First-principles data

## Cs2MnF2Cl4 (I4/mmm), (100) surface, 3.4 Å film
GGA-PBEsol results
electron affinity: 4.7 eV

## AgBi<sub>2</sub>O<sub>3</sub>F (010) surface (P2<sub>1</sub>/m, No. 11), 3.5 Å film
HSE06 results
electron affinity: 2.1 eV

## WMoS<sub>4</sub>, 2D sheet
HSEsol results
electron affinity: 4.0 eV

## BaMg<sub>2</sub>FeH<sub>8</sub> (10-10) surface (P-3m1, No. 164), 7.8 Å film
HSE06 results
electron affinity: 1.5 eV

## AlSCl (P3m1, No. 156), 2D sheet, 1 layer
LDA results
remark: doubtful
electron affinity: 4.5 eV

## CaTlSCl (R3m, No. 160), 2D sheet, 2 layers
r2SCAN+rVV10 results
remark: doubtful
electron affinity: 5.9 eV

## Cs2Pb2STe2 (C2/m), (010) surface, 5.2 Å film
r²SCAN results
electron affinity: 1.8 eV

## InAl<sub>2</sub>N<sub>3</sub> (010) surface (Imm2, No. 44), 14.6 Å film
TM results
electron affinity: 4.4 eV

## Cd<sub>2</sub>HgS<sub>2</sub>Te (100) surface (I-4m2, No. 119), 10.8 Å film
LDA results
electron affinity: 4.9 eV

## Mg<sub>3</sub>MnO<sub>4</sub> (100) surface (I4/mmm, No. 139), 10.6 Å film
HSE12 results
remark: not the ground state; doubtful: this k-mesh is coarse for a metal
electron affinity: 1.3 eV

## RbNaO (100) surface (P4/nmm, No. 129), 6.1 Å film
BLYP+D3(BJ) results
electron affinity: 0.6 eV

## La<sub>2</sub>ScInO<sub>6</sub> (010) surface (P2<sub>1</sub>/c, No. 14), 5.7 Å film
GGA-PBEsol results
electron affinity: 2.0 eV

## SnS (I4/m), (100) surface, 11.1 Å film
HSE06 results
electron affinity: 3.6 eV
experiment: SnS (orthorhombic (GeS-type, Pnma)): electron affinity 3.78 eV ((100) face, photoemission plus optical absorption)

## Ba<sub>2</sub>PdSe (11-20) surface (R-3m, No. 166), 9.1 Å film
LDA results
electron affinity: 2.9 eV

## Pt<sub>3</sub>TeSe<sub>5</sub> (R3, No. 146), 2D sheet, 2 layers
r2SCAN+D3(BJ) results
remark: doubtful
electron affinity: 4.8 eV

## β-indium(II) selenide (P6<sub>3</sub>/mmc, No. 194), 2D sheet, 1 layer
HSE06@PBE results
electron affinity: 4.1 eV
experiment: InSe (layered, R3m): electron affinity 4.45 eV (few layers)

## CsAuTe, (001)-oriented film, about 14 Å thick, with Rb for the outermost Cs
GGA-PBEsol results
electron affinity: 2.7 eV

## Ge<sub>8</sub>S<sub>3</sub>Se<sub>3</sub>Te<sub>2</sub> (Cm, No. 8), 2D sheet, 1 layer
rVV10 results
remark: doubtful
electron affinity: 3.7 eV

## Hf<sub>3</sub>S<sub>4</sub>Se<sub>2</sub>, 2D sheet
r²SCAN results
electron affinity: 4.9 eV

## rock-salt lithium iodide (110) surface, 6.3 Å film
GGA-PBEsol results
electron affinity: 2.2 eV
experiment: LiI (Fm-3m): electron affinity 1.4 eV

## Ag<sub>2</sub>PbBr<sub>4</sub> (010) surface (C2/m, No. 12), 11.2 Å film
r²SCAN results
electron affinity: 3.8 eV

## AgBiSF<sub>2</sub> (100) surface (Cmcm, No. 63), 7.6 Å film
HISS+SOC results
electron affinity: 3.4 eV

## NaAgN<sub>2</sub>O<sub>4</sub> (010) surface (Fdd2, No. 43), 8.3 Å film
r²SCAN results
electron affinity: 4.2 eV

## BiAlTe<sub>3</sub> (110) surface (P2<sub>1</sub>/m, No. 11), 11.1 Å film
HISS+SOC results
electron affinity: 4.7 eV